## Mg2LuAs2 in P-3m1
DFT-PBEsol results
theoretical density: 5.845 g cm⁻³
⟨dNN⟩: 2.669 angstrom
a-axis lattice constant: 4.290 angstrom
cell length c: 6.656 angstrom
⟨d⟩ from the Lu site to its 6 NNs: 2.930 angstrom

## monoclinic nickel tungstate, under biaxial strain of -1.5% in the (100) plane
DFT-HSE06 results
remark: not the ground state
a-axis lattice constant: 4.686 angstrom
unit-cell edge length b: 5.587 angstrom
cell length c: 4.829 angstrom
theoretical density: 8.054 g cm⁻³
⟨dNN⟩: 1.863 angstrom
minimum distance from W to its nearest neighbors: 1.787 angstrom
experimental value: NiWO4 (P2/c): a = 4.6, b = 5.666, c = 4.912 Å (powder X-ray diffraction, on the paper's own axes)

## HfNbF6 in Fm-3m
LAK results
remark: doubtful: a missing or small moment may come from starting with too little spin, or none
mean density of states in a window of roughly ±0.2 eV centred on EF: 1.393 states/eV per atom

## TlTaF6 in R-3m
GW (G₀W₀@HSE06) results
computed bandgap: 9.23 eV

## ordered Sc0.5In0.25Al0.25N in R3m, +2.25% biaxial strain parallel to (0001), zero out-of-plane strain
DFT-HSE06 results
computed bandgap: 2.08 eV

## Ni4PdPt3 in I4/mmm
DFT-PBEsol results
transverse acoustic velocity vT in polycrystalline form: 2.581 km s⁻¹
Debye temperature (elastic): 367.9 K

## In2CuO4 in P4/ncc
HISS results
remark: not the ground state
computed bandgap: 2.66 eV

## Ga2SSe2 in Imm2
DFT-PBEsol results
GH: 21.55 GPa
VRH-averaged elastic modulus E: 53.01 GPa
Poisson's ratio (Voigt–Reuss–Hill average): 0.230
isotropic aggregate VP: 3.627 km s⁻¹
transverse acoustic velocity vT in polycrystalline form: 2.148 km s⁻¹